DFT results

Compound; Symmetry; System; Theory; Result; experiment
Ga5P2As2Sb; #8; -4.5% biaxial strain in the (001) plane, other dimensions held; GLLB-SC; calculated band-gap energy 0.96 eV; -
SnCdSe2; R3m; -; r²SCAN; average electron effective mass 0.18 m_0; -
AlInAsSb; #160; -3.6% biaxial strain in the (0001) plane; PBE; mean atomic volume 28.3 Å^3/atom; -
Ti5Ga4; P63/mcm; -2.4% biaxial strain in the (0001) plane; PET-MAD-S 1.6 (machine-learned potential); mean atomic volume 15.3 Å^3/atom; unstrained Ti5Ga4 (P63/mcm): volume = 16.21 Å³/atom (diffraction)